Simulation summary

## HfZrO4 (Cmmm), +1.6% strain along the [001] axis, no transverse cell relaxation
PBEsol results
min. optical phonon freq. at Γ (imag. as negative): 105.2 cm-1
relative permittivity εr (electronic contribution, averaged over directions): 4.960
mean long-wavelength refractive index: 2.227

## ScCu2AlO4 (P-3m1)
SevenNet-l3i5 (machine-learned potential) results
min. optical phonon freq. at Γ (imag. as negative): 61.19 cm-1

## NbMnCoAl (F-43m), -1% biaxial strain parallel to (001)
PBEsol results
min. optical phonon freq. at Γ (imag. as negative): 222.3 cm-1

## BiSb3Se6 (R3m)
PET-OMat-S+D3(BJ) (machine-learned potential) results
min. optical phonon freq. at Γ (imag. as negative): 20.50 cm-1

## In2GaAl3N3As3 (Cm)
SevenNet-l3i5 (machine-learned potential) results
min. optical phonon freq. at Γ (imag. as negative): 70.05 cm-1

## ZrSn3S3Se5 (Pm)
PET-OMat-S+D3(BJ) (machine-learned potential) results
min. optical phonon freq. at Γ (imag. as negative): 26.28 cm-1

## Li2CrTe2 (P-4m2)
PET-OMat-S (machine-learned potential) results
min. optical phonon freq. at Γ (imag. as negative): 59.92 cm-1

## ScInO3 (R3c)
MACE-MPA-0 (machine-learned potential) results
min. optical phonon freq. at Γ (imag. as negative): 135.2 cm-1

## rock-salt AgCl (Fm-3m), +3% biaxial strain in (110), no Poisson relaxation
PBEsol results
min. optical phonon freq. at Γ (imag. as negative): 73.26 cm-1
relative permittivity εr (electronic contribution, averaged over directions): 5.268
mean long-wavelength refractive index: 2.295
experiment: unstrained AgCl (Fm-3m): electronic permittivity 4.04 (square of refractive index), refractive index 2.071 (at 589.3 nm)

## InGaSSe, sheet
PBE results
min. optical phonon freq. at Γ (imag. as negative): 50.81 cm-1

## rhombohedral GaLaO3 (R-3c), +2.4% biaxial strain parallel to (0001)
r2SCAN results
min. optical phonon freq. at Γ (imag. as negative): 72.03 cm-1

## Si3Ge (P-4m2)
GFN1-xTB (tight binding) results
min. optical phonon freq. at Γ (imag. as negative): 101.5 cm-1